DFT results

When Ba₂O₆SnTi [P4/mmm] (-3% biaxial strain in the (001) plane, other dimensions held) is calculated with DFT-PBE, the energy relative to the unstrained cell is 31.65 meV/atom and the mean in-plane stress, positive in tension is -13.05 GPa.
When ordered Ge₀.₅Si₀.₅O₂ [Cmmm] (+2.4% biaxial strain in the (001) plane, other dimensions held) is calculated with DFT-PBEsol, the static dielectric constant is 15.0.
When C [Fd-3m] is calculated with DFT-PBE (remark: without LO-TO splitting), the highest zone-center phonon is 1293 cm⁻¹. Measurements on it find a highest zone-centre phonon of 1332 cm⁻¹ (diamond, single crystal, T2g, Raman).
When tantalum pentoxide [Pmmn] (-2% biaxial strain in the (100) plane) is calculated with CHGNet 0.3.0+D3(BJ) (machine-learned potential), the volume is 13.7 Å³ per atom. In the lab, unstrained Ta2O5 (Pmmm) shows a volume of 12.73 Å³/atom (diffraction).
When B₆N₅P [Cm] is calculated with r2SCAN+D3(BJ)-ATM, the theoretical band gap is 1.62 eV.
We ran DFT-PBEsol on NbCrN2 [P-6m2] and found that its magnetic moment is 0.14 μB per atom.
We ran DFT-PBEsol on Cd₃Pt₃Sn₂ [Pm] and found that its formation energy is -0.29 eV per atom.
When InO₆Sr₂Ta [Fm-3m] is calculated with DFT-PBEsol, the theoretical band gap is 4.26 eV. In the lab, InO6Sr2Ta (P21/c) shows a band gap of 3.84 eV (powder, diffuse reflectance).
We ran DFT-PBE on an isolated sheet of LuS₂Se₂Ta and found that its formation energy is -1.24 eV per atom.
We ran MACE-MPA-0 (machine-learned potential) on CoMoSi₄ [Cmme] and found that its formation energy is -0.25 eV per atom.
When AlB₇P₈ [Pmm2] (at 1 GPa) is calculated with DFT (LDA), the theoretical band gap is 0.18 eV.
We ran DFT-PBEsol on HfSi₈TaTi₂ [Pm] (at 8 GPa) and found that its density of states within about 0.4 eV of the Fermi level is 0.339 states/eV per atom.
When AuLi5Cl6 [R3] (-1.2% uniaxial strain along [0001]) is calculated with DFT-PBE, the energy relative to the unstrained cell is 0.239 meV/atom and the uniaxial stress, positive in tension is -0.232 GPa.
We ran DFT-PBEsol on an isolated sheet of CdMoO₆Te and found that its ionization energy is 8.02 eV.
When a sheet of BiSb3Te6 is calculated with DFT-HSE06, the ionization energy is 5.25 eV.
When Ga₇Ni₄Zn₂ [C2/m] is calculated with DFT-PBE, the theoretical gap between filled and empty bands at the mesh's k-points, which can be wider than the band gap (0 if under 0.1 eV) is 0.00 eV.
When Cd₄Hg₃SeTe₆ [Cm] is calculated with LAK, the theoretical band gap is 0.47 eV.
When CdLi₂Mn₃O₈ [R-3m] (+1.5% biaxial strain in the (11-20) plane) is calculated with MACE-MPA-0 (machine-learned potential), the volume is 12.1 Å³ per atom.
We ran DFT-PBE on Ba₄O₆Pd [R-3c] and found that its volume is 17.8 Å³ per atom.
We ran SCAN on AlGaO₃ [I4/mcm] and found that its hole mass (harmonic mean over directions) is 1.459 m_e.
We ran DFT-PBE on copper [Fm-3m] (+0.8% biaxial strain in the (001) plane) (remark: doubtful) and found that its strain normal to the (001) plane is -1.147 %.
We ran revTPSS on Ba2Sr2Sn3Si5 [Cm] (-3% biaxial strain in the (001) plane) and found that its density of states within about 0.4 eV of the Fermi level is 0.231 states/eV per atom.
We ran PBE+D3(BJ) on HfSe₄Sn [C2/m] (+3.6% biaxial strain in the (100) plane) and found that its lattice constant a is 13.79 Å, its lattice constant b is 3.906 Å, its lattice constant c is 13.63 Å, its density is 6.467 g/cm³, its mean distance to the nearest neighbour is 2.699 Å and its shortest distance from Sn to its first shell of neighbours is 2.732 Å.
We ran DFT-PBE on Ba₂LaO₆Ta [R-3] (-0.75% uniaxial strain along [0001]) and found that its lattice constant a is 6.212 Å, its lattice constant c is 14.83 Å, its density is 6.940 g/cm³, its mean distance to the nearest neighbour is 2.205 Å, its shortest distance from O to its first shell of neighbours is 2.020 Å and its longest distance from O to its first shell of neighbours is 2.020 Å.
When Ruddlesden-Popper Sr2SnO4 [I4/mmm] is calculated with PBE+D3, the theoretical band gap is 2.82 eV. As measured, Sr2SnO4 (Cmce) has an optical gap of 4.6 eV (roughly, at an unstated temperature, by optical absorption).
We ran MACE-MPA-0 (machine-learned potential) on ordered NiGe₀.₅Si₀.₅ [P2₁] and found that its shear modulus (Hill average) is 44.59 GPa, its Young's modulus (Hill average) is 122.2 GPa, its Poisson's ratio (Hill average) is 0.370, its longitudinal speed of sound in a polycrystal is 5.372 km/s, its transverse speed of sound in a polycrystal is 2.441 km/s and its elastic Debye temperature is 356.9 K.
When In2GaScN4 [Pm] is calculated with DFT (LDA), the hole mass (harmonic mean over directions) is 0.388 m_e.
When InGa3S4 [P3m1] is calculated with PBE+D3, the hole mass (harmonic mean over directions) is 0.353 m_e.
When Ti4C3 [R3m] (+2% uniaxial strain along [0001]) is calculated with DFT-r2SCAN, the density of states within about 0.2 eV of the Fermi level is 0.409 states/eV per atom.
When CrDy₂PrS₆ [Cmc2₁] is calculated with DFT-PBE, the formation energy is -1.93 eV per atom.
We ran WC on InCrO3 [R3c] (+2% biaxial strain in the (11-20) plane) and found that its magnetic moment is 0.60 μB per atom.
When Al₃Cu₂ [P-3m1] (+0.8% biaxial strain in the (0001) plane) is calculated with DFT-r2SCAN (remark: without LO-TO splitting), the highest zone-center phonon is 360 cm⁻¹.